DFT results

Calculations on RhAl intermetallic [P2_13, cubic] with PBEsol yield an average volume per atom of 13.6 Å^3/atom.
With PBEsol, we obtain for YAlGeO5 [Pbam, orthorhombic] ((010) biaxial strain, ε = +4.5%) an average electron effective mass of 0.42 mₑ.
Calculations on Rh3Ni3Ru2Al8 [P4/mmm] (+1% biaxial strain in the (001) plane, other dimensions held) with PBEsol yield a density of states within about 0.4 eV of the Fermi energy of 0.356 states/eV per atom, a strain energy of 3.583 meV/atom and an average in-plane stress (tensile positive) of 4.268 GPa.
With r2SCAN+D3(BJ)-ATM, we obtain for CH7P7O4 [Pc, monoclinic] ((100)-plane biaxial strain: +2%, cell clamped out of plane) a computed band gap Eg of 1.34 eV.
With r2SCAN, we obtain for KCdCrBr6 [P312] (-1% biaxial strain in the (0001) plane) a net magnetization of 0.33 μ_B/atom.
Calculations on NaLiZnTe2 (sodium lithium zinc telluride) [P3m1, trigonal] with HSE06 yield a length of lattice vector a of 4.471 angstrom, a lattice constant c of 7.656 angstrom, a crystal density of 4.392 g/cm3, a nearest-neighbor distance averaged over all atoms of 2.773 angstrom, a shortest Li–neighbor distance in the first coordination shell of 2.692 angstrom and a first-shell Li bond distance (max.) of 3.189 angstrom.
With PET-OMAD-S (machine-learned potential), we obtain for In5GaP5As [P3m1, trigonal] an elastic constant C44 of 26.46 GPa, a ν_VRH of 0.295, a hardness (Vickers, empirical estimate) of 4.556 GPa, a polycrystalline longitudinal elastic wave velocity vl of 4.633 km/s, a shear sound speed (polycrystalline) of 2.497 km/s and an elastic Debye temperature θD of 283.9 K.
With r2SCAN, we obtain for PuIr3B2 (plutonium iridium boride) [P6/mmm, hexagonal] ((0001)-plane biaxial strain: +2.4%, cell clamped out of plane) a density of states within about 0.2 eV of the Fermi energy of 0.387 states/eV per atom, a spin polarisation near the Fermi level of 55.64 %, a largest local spin magnetic moment μ_spin of 4.988 μ_B, a strain energy of 27.09 meV/atom and an average in-plane stress (tensile positive) of 12.62 GPa.
Calculations on USSe [Pnma] (+1% uniaxial strain along [100]) with PBEsol yield an average volume per atom of 20.5 Å^3/atom.
With PBEsol, we obtain for Au4Ag3CdIn intermetallic [P-1, triclinic] (P-1 ordering, 67% unlike pairs) a formation energy per atom of -0.13 eV atom⁻¹.
With MN12-SX, we obtain for C6H8O4 [P1] (at 4 GPa) a computed smallest valence-to-conduction band gap at the same k-point of 5.000 eV.
With r2SCAN, we obtain for B5P2AsSb2 [Imm2, orthorhombic] a polycrystalline longitudinal elastic wave velocity vl of 7.708 km/s, a shear sound speed (polycrystalline) of 4.954 km/s and an elastic Debye temperature θD of 664.6 K.
Calculations on CrAsSe [Pca2_1, orthorhombic] (spiral order, spins rotating in 90° steps) with LDA+U yield a largest local spin magnetic moment μ_spin of 3.035 μ_B and a total energy with respect to the solution started from parallel spins of 42.26 meV per Cr atom.
Calculations on InAlSe2 [I-42d] with r2SCAN yield a directionally averaged hole effective mass (harmonic mean) of 0.487 mₑ.
Calculations on W5Ta intermetallic [P4/mmm, tetragonal] ((001) biaxial strain, ε = -2%) with PET-OMAD-S (machine-learned potential) yield an average volume per atom of 15.7 Å^3/atom.
With EAM (force field), we obtain for PtNi intermetallic [P2_13, cubic] (remark: doubtful: the cell is unstable against strain in DFT) a polycrystalline longitudinal elastic wave velocity vl of 3.811 km/s, a shear sound speed (polycrystalline) of 0.886 km/s and an elastic Debye temperature θD of 128.8 K.
Calculations on MgCuAgZn6 intermetallic [Cm, monoclinic] ((010) biaxial strain, ε = +0.75%) with r2SCAN yield an average volume per atom of 14.7 Å^3/atom.
Calculations on Li2CaGeSe4 [I-42m, tetragonal] with AM05 yield a computed band gap Eg of 1.10 eV.
Calculations on Ag5Se2Cl [C2/m, monoclinic] ((001) biaxial strain, ε = +0.8%) with PBEsol (remark: doubtful: it relaxed to a cell whose proportions differ from the given one's by over 8%) yield an average volume per atom of 20.2 Å^3/atom.
Calculations on anatase TiO2 [I4_1/amd, tetragonal] with PBE0 yield a computed band gap Eg of 4.44 eV. In experiments on it, the band gap is 3.2 eV (anatase).
Calculations on RbNiO6I [P312, trigonal] (in the unit cell of KNiO6I) with PET-OMAD-S (machine-learned potential) yield a K0 of 74 GPa.
With PBEsol, we obtain for CoFe8Pt3 intermetallic [P2/m, monoclinic] a crystal density of 12.27 g/cm3, a nearest-neighbor distance averaged over all atoms of 2.547 angstrom, a length of lattice vector a of 5.155 angstrom, a lattice parameter b of 3.683 angstrom, a lattice constant c of 8.162 angstrom and a conventional unit cell angle β of 107.7 degrees.
With PBEsol, we obtain for Hf5MoNi4 intermetallic [P4/mmm, tetragonal] (in the unit cell of Hf5MoRu4) a density of states within about 0.2 eV of the Fermi energy of 0.972 states/eV per atom, a polycrystalline shear modulus in the Voigt-Reuss-Hill approximation of 43.71 GPa, a Young's modulus E in the Hill approximation of 118.2 GPa, an elastic constant C11 of 198.3 GPa, an elastic constant C12 of 110.2 GPa and an elastic constant C13 of 100.2 GPa.
With OFR2, we obtain for Mg2Al intermetallic [Cmcm, orthorhombic] a total-energy difference E − E_C2/c of 1.69 meV/atom.
Calculations on RuO4 (ruthenium oxide) [C2/c, monoclinic] ((001)-plane biaxial strain: +2%, cell clamped out of plane) with r2SCAN+rVV10 (remark: doubtful) yield a directionally averaged hole effective mass (harmonic mean) of 2.574 mₑ.
Calculations on orthorhombic Cu2ZnGeS4 with LDA yield a directionally averaged hole effective mass (harmonic mean) of 0.377 mₑ.
Calculations on RuCo2NiSi2 (ruthenium cobalt nickel silicide) [P3m1, trigonal] with HSE06 yield a density of states within about 0.2 eV of the Fermi energy of 0.208 states/eV per atom, a spin polarisation near the Fermi level of 70.10 % and a largest local spin magnetic moment μ_spin of 1.618 μ_B.
Calculations on BaCuSO [Pmmm, orthorhombic] ([001] axis strained uniaxially by -0.75%) with r2SCAN+D3(BJ)-ATM yield a density of states within about 0.2 eV of the Fermi energy of 0.351 states/eV per atom and an average electron speed at the Fermi level of 4.806 10⁵ m/s.
Calculations on ordered In0.375Ga0.625As [R3m, rhombohedral] (P = 4 GPa) with HSE06 yield a computed band gap Eg of 0.90 eV.
Calculations on Na3GaI4 [I4/mmm] (-3% uniaxial strain along [110]) with r2SCAN yield a strain energy of 2.206 meV/atom and a uniaxial tensile stress (negative in compression) of -0.665 GPa.
With HSE06+D3(BJ), we obtain for C2H9N11O8 [C2/c] (at 1.5 GPa) an average volume per atom of 8.7 Å^3/atom. In the lab, C2H9N11O8 (C2/c) at ambient pressure shows a volume of 9.33 Å³/atom (200 K, diffraction).
With HSE06, we obtain for Y7Ni2TeSe [Imm2, orthorhombic] ([001] axis strained uniaxially by +0.5%) an average volume per atom of 25.7 Å^3/atom.